Crystal	Space group	Case	measured	Theory	Computed bandgap [eV]
γ-CuI	-	-	band gap = 3.12 eV	HSE06	2.72
wolframite-type MnWO4	-	-	-	r2SCAN+rVV10	1.81
KSCN	Pbcm, No. 57	-	-	r2SCAN+rVV10	4.44
SrAlSbTe4	C2/m, No. 12	-	-	r2SCAN	1.49
La2TaSbO8	I-4, No. 82	-	-	HSE06	5.25
LiSrLaFeO6	F-43m, No. 216	-	-	r2SCAN+U	0.00
proustite Ag3AsS3	-	-	band gap = 2.0 eV (approximate)	HSE06	1.90
MnV2O6	C2	-	MnV2O6 (C2/m): band gap = 1.31 eV (powder, diffuse reflectance)	r2SCAN+U	2.28
LuAl3Se6	P-31m	-	-	HSE06	1.82
Lu2CCl2	R-3m, No. 166	start: HSE06	-	GW (G0W0@HSE06)	2.17
BaMg2F6	P63/mcm, No. 193	-	-	HSE06	9.06
Be5(SO4)3Cl4	P-4	-	-	HSE06	7.94